Rb2NiSb2, (100)-oriented film, slab thickness of about 7 Å, indexed in the ordered cell, Sb atoms nearest the surface replaced with Bi | HSE12 | ionization potential: 3.07 eV
Y2Se3 (C2/c) | mBEEF (remark: doubtful) | mean electron mass: 0.43 electron masses
PbS (11-20) surface (P63/mmc), slab thickness = 4.1 Å | DFT (LDA) | electron affinity: 3.56 eV [expt.: PbS (Fm-3m): electron affinity 4.6 eV (300 K)]
As (Imma) | HSE06+D3(BJ) | theoretical band gap: 0.00 eV [expt.: As (grey amorphous): band gap 1.2 eV (300 K)]
Ca5SbP2 (I4/mcm), neutral Sb-on-Ca antisite (SbCa) (3-fold site), 32-atom supercell, referenced to the pure elements | DFT-HSE06 (remark: doubtful: it includes the strain energy of another functional's geometry) | defect formation energy: 1.85 eV
Co2Fe (101) surface (I4/mcm), slab thickness = 5.1 Å | DFT-PBEsol | density of states within about 0.2 eV of the Fermi level: 1.170 states/eV per atom | spin polarisation near the Fermi level: -64.39 % | largest spin moment on one atom: 2.814 μB
Ge (P-3m1), substitutional Mo impurity (MoGe), 1 out of 36 | r2SCAN+D3(BJ) | substitution energy: 2.57 eV
AlPSe3 (R3), ultrathin sheet, 1 layer thick | r2SCAN+D3(BJ) | cleavage energy: 0.32 J/m²
V2CuGa (001) surface (P21/m), slab thickness = 8.3 Å | DFT-HSE06 | work function: 5.21 eV
LaFCl2 (Cmcm) | rVV10 | hole mass (harmonic mean over directions): 1.057 m_e
CoNiCu2 (R3m), (11-20) surface, 7.4 Å film | HISS (remark: doubtful: it includes the strain energy of another functional's geometry) | surface energy: 1.50 J/m²
Cd4ZnSTe4 (Imm2) | vdW-DF3-opt1 (remark: doubtful: it includes the strain energy of another functional's geometry) | energy of formation: -0.41 eV per atom
Rh6NiPt (Cmmm) | DFT-r2SCAN | bulk modulus: 266 GPa
IrIn3 (Pnma), (110) surface, 13.9 Å film | DFT-r2SCAN | theoretical band gap: 0.00 eV [expt.: bulk IrIn3 (P42/mnm): band gap 0 eV (metallic, no gap)]
Sc2S2Te (Immm) | EV93 | mean electron mass: 0.86 electron masses
Au6Ag5Cu (001) surface (Immm), slab thickness = 18.2 Å | DFT-HSE06 | theoretical band gap: 0.00 eV
Li3HTeO4 (P21/m), neutral Li-on-Te antisite (LiTe), cell size N_atoms = 36 | r2SCAN+D3(BJ) | mean outward shift of the defect site's first shell of neighbours: -0.283 Å | largest shift of a host atom: 0.315 Å
Ca3SiO5 (P63mc), Si-site Ge (GeSi), 1 out of 4 | DFT-PBEsol | substitution energy: 3.56 eV
YSeF (P21/m), P substituting for Se (site 1 of 4), 6.25% P | DFT-r2SCAN | theoretical widest gap near the Fermi level: 1.498 eV | theoretical gap between filled and empty levels: 0.611 eV
HfSnSSe3 (Pm), ultrathin sheet, layer count 3 | r2SCAN+D3(BJ) | cleavage energy: 0.32 J/m²
Cu3AgZn2Si2S8 (C2) | AM05 (remark: doubtful) | hole mass (harmonic mean over directions): 2.088 m_e
TiPdZnAl (110) surface (F-43m), slab thickness = 6.5 Å | optB86b-vdW | density of states within about 0.2 eV of the Fermi level: 0.728 states/eV per atom
BaCu2HfSe4 (I222) | DFT-PBEsol | volume: 25.5 Å³ per atom
Fr2MnCl4 (I4/mmm) | DFT-PBEsol | largest spin moment on one atom: 4.352 μB